Simulation summary

1. ZrPbO₃ [Amm2, no. 38], +3% biaxial strain in the (100) plane, other dimensions held: PET-MAD-S 1.6 (machine-learned potential) frequency of the lowest Γ-point optical mode (negative values denote imaginary frequencies) -68.44 cm^-1
2. NiFe₂Co [Pmm2, no. 25]: EAM (force field) frequency of the lowest Γ-point optical mode (negative values denote imaginary frequencies) 95.52 cm^-1
3. elpasolite BiAgCs₂Cl₆: r2SCAN frequency of the lowest Γ-point optical mode (negative values denote imaginary frequencies) 14.60 cm^-1
4. Ge₃C [P4̄m2, no. 115]: revPBE frequency of the lowest Γ-point optical mode (negative values denote imaginary frequencies) 103.8 cm^-1
5. Hf₂FeKO₆ [Amm2, no. 38]: SevenNet-l3i5 (machine-learned potential) frequency of the lowest Γ-point optical mode (negative values denote imaginary frequencies) 32.52 cm^-1
6. Sr₂NI [R3̄m, no. 166]: PBE frequency of the lowest Γ-point optical mode (negative values denote imaginary frequencies) 60.53 cm^-1
7. ordered GaSe₀.₇₅S₀.₂₅ [P3m1, no. 156], -2.4% biaxial strain in the (0001) plane: SevenNet-l3i5+D3(BJ) (machine-learned potential) frequency of the lowest Γ-point optical mode (negative values denote imaginary frequencies) 16.95 cm^-1
8. chalcopyrite AgInS2 [I-42d], -3% biaxial strain in the (110) plane: optB88-vdW frequency of the lowest Γ-point optical mode (negative values denote imaginary frequencies) 17.96 cm^-1
9. Li₄Au [R3̄m, no. 166]: PET-OMAD-S (machine-learned potential) frequency of the lowest Γ-point optical mode (negative values denote imaginary frequencies) 39.19 cm^-1
10. LuYO₃ [P3m1, no. 156], on the lattice of LaLuO3: PBEsol frequency of the lowest Γ-point optical mode (negative values denote imaginary frequencies) 102.0 cm^-1
11. fluorite-type CoSi₂ [Fm3̄m, no. 225], -1.5% biaxial strain in the (111) plane: SevenNet-l3i5 (machine-learned potential) frequency of the lowest Γ-point optical mode (negative values denote imaginary frequencies) 289.8 cm^-1
12. matlockite-type SrFBr, +5.4% shear strain between [001] and [110]: PBEsol frequency of the lowest Γ-point optical mode (negative values denote imaginary frequencies) 88.20 cm^-1, mean electronic dielectric constant ε∞ 3.331, static refractive index n(0) averaged over directions 1.825; vs experimental value: unstrained SrFBr (P4/nmm): refractive index 1.728 (powder, at 589 nm, in the basal plane, grain immersion in white light)
13. CdMg3F8 [C2/m]: PBEsol frequency of the lowest Γ-point optical mode (negative values denote imaginary frequencies) 72.65 cm^-1, mean electronic dielectric constant ε∞ 2.163, static refractive index n(0) averaged over directions 1.471
14. SrLiSn [P63/mmc]: MACE-MPA-0 (machine-learned potential) frequency of the lowest Γ-point optical mode (negative values denote imaginary frequencies) 34.15 cm^-1
15. MoSi2-type Au₂Al [I4/mmm, no. 139]: CHGNet 0.3.0 (machine-learned potential) frequency of the lowest Γ-point optical mode (negative values denote imaginary frequencies) 38.67 cm^-1
16. TiSi [Cmmm, no. 65]: MACE-MPA-0 (machine-learned potential) frequency of the lowest Γ-point optical mode (negative values denote imaginary frequencies) 147.9 cm^-1
17. 1T-SnSe2 [P-3m1], +1.5% uniaxial strain along [11-20]: revPBE+D3(BJ) frequency of the lowest Γ-point optical mode (negative values denote imaginary frequencies) 135.5 cm^-1
18. CdHgSeTe [R3m], on the lattice of MgHgSeTe: PET-OMat-S (machine-learned potential) frequency of the lowest Γ-point optical mode (negative values denote imaginary frequencies) 23.79 cm^-1
19. ordered Cd₀.₅Mg₀.₅S [P3m1, no. 156]: PBEsol frequency of the lowest Γ-point optical mode (negative values denote imaginary frequencies) 59.65 cm^-1
20. AlLaO₃ [P6₃/mmc, no. 194]: PBEsol (remark: doubtful) frequency of the lowest Γ-point optical mode (negative values denote imaginary frequencies) 73.76 cm^-1
21. Sb₂Se₂Te, 2D slab, -3% biaxial strain in its plane: PBE frequency of the lowest Γ-point optical mode (negative values denote imaginary frequencies) 52.69 cm^-1
22. Zr₂SiN₃ [P3̄m1, no. 164]: PBEsol frequency of the lowest Γ-point optical mode (negative values denote imaginary frequencies) 146.4 cm^-1
23. Ba₃S₂Se [P6̄m2, no. 187]: SCAN frequency of the lowest Γ-point optical mode (negative values denote imaginary frequencies) 61.89 cm^-1
24. ordered Ge₀.₇₅Si₀.₂₅ [P4̄m2, no. 115], -3% biaxial strain in the (100) plane: PET-MAD-S 1.6 (machine-learned potential) frequency of the lowest Γ-point optical mode (negative values denote imaginary frequencies) 89.97 cm^-1
25. HfNb5CN5 [P3m1]: MACE-MPA-0 (machine-learned potential) frequency of the lowest Γ-point optical mode (negative values denote imaginary frequencies) -39.70 cm^-1
26. ordered SnS₀.₅Se₀.₅ [P4/mmm, no. 123], -1.6% uniaxial strain along [100]: WC frequency of the lowest Γ-point optical mode (negative values denote imaginary frequencies) -52.87 cm^-1
27. B2NP [R3m]: PBEsol frequency of the lowest Γ-point optical mode (negative values denote imaginary frequencies) 289.3 cm^-1
28. AlGaNP [Cm, no. 8]: MACE-MPA-0 (machine-learned potential) frequency of the lowest Γ-point optical mode (negative values denote imaginary frequencies) 77.89 cm^-1
29. NbNaS₂ [P6₃/mmc, no. 194], -1.5% biaxial strain in the (0001) plane: PET-MAD-S 1.6 (machine-learned potential) frequency of the lowest Γ-point optical mode (negative values denote imaginary frequencies) 57.13 cm^-1
30. WSi [P-6m2]: PBE frequency of the lowest Γ-point optical mode (negative values denote imaginary frequencies) 324.1 cm^-1
31. AuCa₂As [Fm3̄m, no. 225], +3% biaxial strain in the (110) plane: r2SCAN frequency of the lowest Γ-point optical mode (negative values denote imaginary frequencies) 50.23 cm^-1
32. RuMo [P4/mmm, no. 123]: PET-OMAD-S (machine-learned potential) frequency of the lowest Γ-point optical mode (negative values denote imaginary frequencies) 148.8 cm^-1